C14H14N4O6 [P-1], at 1 GPa
functional: HSE06+D3
computed electronic band gap: 3.55 eV

rhombohedral Pt$_{3}$AuSn$_{8}$ intermetallic [R$\bar{3}$]
functional: DFT-r2SCAN
computed electronic band gap: 0.00 eV

hexagonal tungsten disulfide [P$\bar{6}$m2], under an applied pressure of 2 GPa
functional: rev-vdW-DF2
computed electronic band gap: 0.90 eV
experiment: WS2 (P-6m2): optical gap = 2.02 eV (film, 1 layer, photoluminescence band centre)

monoclinic tungsten diarsenide [C2/m], +1.2% equibiaxial strain in (100)
functional: DFT-HSE06
computed electronic band gap: 0.00 eV

SBr3 [Cm]
functional: DD-r²SCANH
computed electronic band gap: 2.89 eV

trigonal C3 Si2 Ta1 [P3m1], under an applied pressure of 6 GPa
functional: LAK
computed electronic band gap: 0.00 eV

trigonal CoAg$_{4}$Cu$_{3}$ intermetallic [P3m1], -0.75% equibiaxial strain in (10$\bar{1}$0)
functional: DFT (LDA)
computed electronic band gap: 0.00 eV

cubic carbon diselenide [Pa$\bar{3}$]
functional: DFT-HSE06
computed electronic band gap: 3.15 eV

carbon tetrafluoride phase II, under an applied pressure of 2 GPa
functional: HSE06+D3
computed electronic band gap: 12.30 eV

Ge4SeTe3 [Pm], +0.8% uniaxial strain along [100]
functional: HSE12s
computed electronic band gap: 0.41 eV

trigonal S1 Se7 Sn3 Ta1 [P3m1], -1% equibiaxial strain in (0001)
functional: BEEF-vdW
computed electronic band gap: 0.00 eV

cubic cesium hexafluorostannate [Fm$\bar{3}$m]
functional: HISS
computed electronic band gap: 9.35 eV

Zr$_{2}$InN MAX phase, uniaxial [0001] strain of +0.5%
functional: MGGAC
computed electronic band gap: 0.00 eV

tetragonal Ag2 Bi2 O4 Se2 Zr1 [I4/mmm]
functional: HSE06+D3(BJ)
computed electronic band gap: 1.38 eV

monoclinic Ca2 Ge2 Ni3 P2 Pd1 [C2], lattice parameters set to Ca$_{2}$PdRh$_{3}$Ge$_{2}$P$_{2}$ values
functional: DFT-r2SCAN
computed electronic band gap: 0.00 eV

orthorhombic AgCu$_{4}$NiSn$_{2}$ intermetallic [Pmm2], uniaxial [010] strain of -2%
functional: DFT-PBEsol
computed electronic band gap: 0.00 eV